Computed values

According to PBE, tetragonal ordered Sn0.5Ge0.25Si0.25O2 [#82] has a computed smallest direct gap of 2.045 eV.

According to PET-OMat-S (machine-learned potential), β-tin Ge (remark: without LO-TO splitting) has a highest zone-center phonon frequency of 160 cm-1. As measured, Ge (diamond, Fd-3m) has a highest zone-centre phonon of 300.7 cm⁻¹ (single crystal, 298 K, Raman scattering).

According to LDA, tetragonal Fe2CoNi2 [#107] has a net magnetic moment of 1.45 μB/atom.

According to PBE, a two-dimensional structure of InS (-1.6% in-plane uniaxial strain perpendicular to the shortest lattice vector) has a computed smallest direct gap of 1.884 eV.

According to PBEsol, trigonal Mg3P2 [#164] (+1% biaxial strain parallel to (0001)) (remark: without LO-TO splitting) has a highest zone-center phonon frequency of 327 cm-1.

At the PET-MAD-S 1.6 (machine-learned potential) level, orthorhombic ordered Hf0.25Zr0.25Ti0.5Si [#47] shows a lowest optical phonon at the zone centre (negative if imaginary) of -56.54 cm⁻¹.

At the PBE level, tetragonal YInN2 [#129] shows a lattice constant a of 3.443 Å, a lattice constant c of 9.419 Å, a density of 6.892 g/cm³ and a mean distance to the nearest neighbour of 2.307 Å.

According to PBE, L12 Pt3Fe [#221] (remark: not the ground state) has a net magnetic moment of 1.03 μB/atom. Experiment gives Fe0.25Pt0.75 (alloy, Fm-3m) a saturation moment per atom of 0.94 μB (4.2 K, magnetization).

At the SevenNet-l3i5 (machine-learned potential) level, PbVO2Se [P4/mmm] (remark: without LO-TO splitting) shows a highest zone-center phonon frequency of 338 cm-1.

At the SCAN level, AuGaAlSb3 [Imm2] shows a density of states within about 0.2 eV of the Fermi level of 0.364 states/eV per atom.

According to PBE+D3(BJ), hexagonal TlGaTe2 [#187] has a density of 6.646 g/cm³, a mean distance to the nearest neighbour of 2.738 Å, a lattice constant a of 4.240 Å, a lattice constant c of 16.99 Å and a mean distance from the Tl site to its 4 nearest neighbours of 2.889 Å.

At the PBEsol level, Pd [Fm-3m] (at 5 GPa) shows a lattice constant a of 3.844 Å, a density of 12.45 g/cm³, a mean distance to the nearest neighbour of 2.718 Å, a shortest distance from Pd to its first shell of neighbours of 2.718 Å, a longest distance from Pd to its first shell of neighbours of 2.718 Å and a change in volume of -2.276 %. Measurements on Pd (cubic, Fm-3m) at ambient pressure find a = 3.89 Å and a density of 12 g/cm³ (293 K).

At the PBE level, Ge3Si3N8 [P31c] (+3% biaxial strain in the (0001) plane) shows a computed smallest direct gap of 2.969 eV.

At the GW (G0W0@PBE) level, tetragonal ordered Mg0.5Zn0.5O [#123] (under uniaxial strain of -1% in the [100] direction) shows a computed band gap of 3.68 eV. Experiment gives Mg0.5Zn0.5O (alloy) a band gap of 4.5 eV (film, metastable solid solution).

According to PBE+D3(BJ), hexagonal SnMoS4 [#187] (under uniaxial strain of +1.5% in the [0001] direction) (remark: without LO-TO splitting) has a highest zone-center phonon frequency of 426 cm-1.

According to r2SCAN, trigonal GaVCGe [#156] has a density of states within about 0.2 eV of the Fermi level of 0.384 states/eV per atom, a spin polarisation near the Fermi level of -7.71 % and a largest spin moment on one atom of 1.535 μB.

According to PET-OMAD-S (machine-learned potential), monoclinic SiGe2P4 [#11] has a formation energy of 0.18 eV/atom.

At the PBE level, orthorhombic Mn5FeSn2 [#38] (+2.4% biaxial strain parallel to (010)) shows a volume of 14.2 Å³/atom.

At the PBE+D3(BJ) level, trigonal Cd2HgS2Se [#156] (under biaxial strain of +1.6% in the (0001) plane, other dimensions fixed) (remark: without LO-TO splitting) shows a highest zone-center phonon frequency of 276 cm-1.

At the PBEsol level, orthorhombic ordered InAs0.75Sb0.25 [#25] shows a shear modulus (Hill average) of 24.06 GPa, a Young's modulus (Hill average) of 62.45 GPa, a Poisson's ratio (Hill average) of 0.298, a Vickers hardness (empirical estimate) of 3.633 GPa, a longitudinal speed of sound in a polycrystal of 3.858 km/s and a transverse speed of sound in a polycrystal of 2.070 km/s.

According to MACE-MPA-0 (machine-learned potential), monoclinic ordered Ta0.25Nb1.75CN [#5] (remark: without LO-TO splitting) has a highest zone-center phonon frequency of 559 cm-1.

At the PBE level, orthorhombic GdPt2AgZn2 [#44] (under biaxial strain of +2.4% in the (001) plane, other dimensions fixed) shows a net magnetic moment of 1.19 μB/atom.

According to HSE06@PBE, Cd2Sb2O7 [Fd-3m] (-3% biaxial strain in the (001) plane) has a computed band gap of 2.05 eV.

At the PBE level, Ta2O5 [Pmm2] (+2.25% shear strain between [001] and [100]) shows a mean electron effective mass of 0.58 m_e.